formula & space group & case & theory & remark & atomic volume [A^3/atom] & lab value \\
\hline
HfSTe & R-3m & at 6 GPa & r2SCAN+rVV10 & - & 23.5 & - \\
YbPtAs & P-62m & at 6 GPa & r2SCAN-L & - & 18.1 & - \\
V6MoMn & Cmmm & - & DFT (PBEsol) & - & 12.8 & - \\
TaCrIrNi & Pmmm & - & DFT (LDA) & - & 12.9 & - \\
Ta2Mn3Al & Cmmm & - & DFT (PBEsol) & - & 13.3 & - \\
NbCo2 & P6_3/mmc & under biaxial strain of -3% in the (10-10) plane & DFT (r2SCAN) & doubtful & 12.8 & unstrained NbCo2 (Fd-3m): volume 12.95 Å³/atom (diffraction) \\
Ag & Im-3m & at 7.5 GPa & DFT (LDA) & - & 15.3 & Ag (Fm-3m) at ambient pressure: volume 16.87 Å³/atom (diffraction) \\
Ti4SnSiC2 & P-6m2 & under uniaxial strain of -0.5% in the [11-20] direction & DFT (r2SCAN) & - & 13.8 & - \\
ZrMnPt2 & Pmmm & - & MS-B86bl & not the ground state & 15.7 & - \\
Pu2Au2In & P4/mbm & - & PET-OMat-S (machine-learned potential) & not the ground state & 24.9 & - \\
MnTe & P63/mmc & +1% biaxial strain in the (0001) plane & MACE-MPA-0 (machine-learned potential) & - & 24.1 & unstrained MnTe (P63/mmc): volume 25.25 Å³/atom (diffraction) \\
Mn2Fe3Ge & P6_3/mmc & - & HSE12s & doubtful & 15.7 & - \\
1T-TaS2 & - & - & HSE06+D3(BJ) & - & 18.0 & TaS2 (Fmm2): volume 35.06 Å³/atom (diffraction) \\
MgLa2O4 & Cmce & - & DFT (PBEsol) & - & 13.5 & - \\
CdSn4Se5 & I4/m & under 4.5 GPa & PET-MAD-S 1.6 (machine-learned potential) & - & 24.6 & - \\
tetragonal Cu2CdGeSe4 & - & under uniaxial strain of +2.4% in the [110] direction & DFT (r2SCAN) & - & 23.3 & - \\
cinnabar (HgS) & P3221 & at 1.5 GPa & HSE06+D3 & - & 23.4 & HgS (P3221) at ambient pressure: volume 23.55 Å³/atom (diffraction) \\
Y2Mn3OsSi4 & P-4m2 & - & DFT (PBEsol) & - & 15.5 & - \\
Mn5Ga3 & I4/mcm & - & MACE-MPA-0 (machine-learned potential) & - & 13.8 & - \\
CoSc2O & R-3m & - & SOGGA & - & 13.2 & - \\
Ag2CuIn2 & C2/m & - & DFT (PBEsol) & - & 17.7 & - \\
TaMoCo3Ni3 & Amm2 & - & PET-OMat-S (machine-learned potential) & - & 11.9 & - \\
Mo2Re2S7Te & Pm & - & DFT (LDA) & - & 17.5 & - \\
Ta2Nb2SiC2 & R3m & R3m order with 43% unlike pairs & PET-MAD-S 1.6 (machine-learned potential) & - & 13.9 & - \\